Crystal; Symmetry; System; observed; Theory; Remark; Result
MoTaW12; P-1, triclinic; -; -; PET-OMat-S (machine-learned potential); -; "aggregate shear-wave velocity V_S 2.689 km s⁻¹; Θ_D (elastic) 352.9 K"
Sb2SeSTe; Pm, monoclinic; -; -; PET-OMat-S+D3(BJ) (machine-learned potential); -; bulk elastic modulus 36 GPa
WVSe4; -; sheet; -; PW91; doubtful: it includes the strain energy of another functional's geometry; E_form -0.61 eV/atom
GaAs; -; point defect H(i)^0, gallium-rich, 32 atoms/cell; -; MACE-MPA-0 (machine-learned potential); -; E_f 1.17 eV
SnSeTe; P3m1; sheet, 1 layer; -; PBE+D3(BJ); -; cleavage energy E_cl 0.43 J m⁻²
WVS2Se2; P-6m2; Bi substituting for Se, 1 in 8; -; PET-OMat-S (machine-learned potential); doubtful: it includes the strain energy of another functional's geometry; ΔE_sub 1.61 eV
Al5GaN6(10-10) slab; P31m, trigonal; t_film = 4.7 Å; -; WC; doubtful: it includes the strain energy of another functional's geometry; surface energy γ 2.69 J m⁻²
α-Si3N4; P31c; S substituting for N (site 2 of 4), 1 in 16; -; PBE; -; "unit-cell edge length a 8.014 Å; cell parameter along the c axis 5.638 Å; mean dopant-site bond length (CN = 3) 2.092 Å; volume change per atom 4.737 %"
MoW2; P-3m1, trigonal; point defect Va(W)^0, supercell of 27 atoms; -; PBE; -; DOS within ~0.4 eV of E_F 0.555 states/eV per atom
6H-ZnS(10-10) slab; P6_3mc, hexagonal; t_film = 7.8 Å; ZnS (phase not stated): ionisation energy 7.5 eV (photothreshold); HSE06@PBE; -; ionization potential (IP) 5.87 eV
Ni2GeSi(001) slab; P2_1, monoclinic; t_film = 13.8 Å; -; PBEsol; -; "mean NN distance 2.307 Å; z_max − z_min of the slab's atomic positions 13.11 Å; minimum interatomic distance 2.184 Å"
HfO2; -; (001) surface slab, approximately 8 Å thick, with Se on the outermost O sites; -; HSE06; -; ionization potential (IP) 6.30 eV
Cd4Se2STe; Pm, monoclinic; -; -; HSE06; -; calculated E_gap 1.40 eV
Sb2OS2; C2/m, monoclinic; 2D form, 2-layer; -; rev-vdW-DF2; -; ionization potential (IP) 5.41 eV
Hf5ZrN6; P2/m; O substituting for N (site 2 of 4), 1 in 12; -; MACE-MPA-0 (machine-learned potential); -; ΔE_sub -1.13 eV
Co3Pt5GeSi7; Pm; -; -; PBEsol; -; E_form -0.68 eV/atom
MnFeTe2; P-3m1; (11-20) surface, 6.2 Å film; -; PBE; -; WF 4.49 eV
6H-CdI2; P-3m1, trigonal; 2D form, layer count 1; -; HSE06; -; ionization potential (IP) 6.96 eV
NiFe4(100) slab; C2/m, monoclinic; t_film = 5.7 Å; -; PBEsol; -; net magnetic moment μ 2.30 Bohr magnetons per atom
Hf3Sn3S6Te5Se; P31m, trigonal; -; -; PBE+D3(BJ); -; "density ρ 6.435 g/cm³; mean NN distance 2.673 Å; unit-cell edge length a 6.575 Å; cell parameter along the c axis 12.41 Å; average distance between Se and its 3 nearest neighbours 2.693 Å; average distance between Te and its 3 nearest neighbours 2.890 Å"
TiO2-II(100) slab; Pbcn, orthorhombic; t_film = 9.2 Å; TiO2 (rutile, P42/mnm): mean surface energy 2.2 J/m² (anhydrous surface); PET-OMat-S+D3(BJ) (machine-learned potential); -; surface energy γ 1.57 J m⁻²
Pt2Rh; P-3m1, trigonal; point defect Pd(Rh), biaxial ε_∥ = +1.5% in (0001) ({111} in cubic indices), 25% Pd; -; LDA; -; DOS within ~0.4 eV of E_F 1.555 states/eV per atom
Sr3BaS6; Imm2, orthorhombic; -; -; PBEsol; -; formation energy referenced to the I41md phases of Ba2S3 and Sr2S3 12.59 meV atom⁻¹
Ge5C; I-4m2, tetragonal; -; -; PBE; -; DOS within ~0.4 eV of E_F 0.118 states/eV per atom
Mg5PbTeSSe4; Cm, monoclinic; -; -; r²SCAN; -; "average distance between S and its 3 nearest neighbours 2.463 Å; average distance between Te and its 3 nearest neighbours 2.725 Å"
AuAlS3; Cc; (010) surface, 5.6 Å film; -; PBEsol; -; surface energy γ 0.28 J m⁻²
Co6WTa; P-6m2, hexagonal; -; -; SevenNet-l3i5 (machine-learned potential); -; bulk elastic modulus 290 GPa
Al5GaPSb3As2; Pm, monoclinic; -; -; HSE06@PBE; -; calculated E_gap 1.14 eV
zinc-blende SnC; F-43m; (110) surface, 3.6 Å film, hydrogen-capped; -; PBE; -; E_vac − E_CBM 2.13 eV
AlGa2N3; Immm, orthorhombic; point defect C(N) (site 2 of 2), 6.67% C doping; AlGa2N3 (alloy, P63mc): band gap 4.09 eV (film, photoluminescence peak); PBEsol+D3(BJ); -; "calculated maximum gap around the Fermi energy 0.863 eV; calculated HOMO-LUMO gap 0.000 eV"
MoSeTe; P-6m2, hexagonal; point defect As(Se), 1 in every 8 substituted; -; rev-vdW-DF2; -; ΔE_sub 1.15 eV
W2Mo2S5Se3; P3m1; I substituting for Se (site 2 of 3), 11.1% I; -; PBE+D3(BJ); -; "unit-cell edge length a 3.202 Å; cell parameter along the c axis 24.81 Å; mean dopant-site bond length (CN = 3) 2.779 Å; volume change per atom 0.953 %"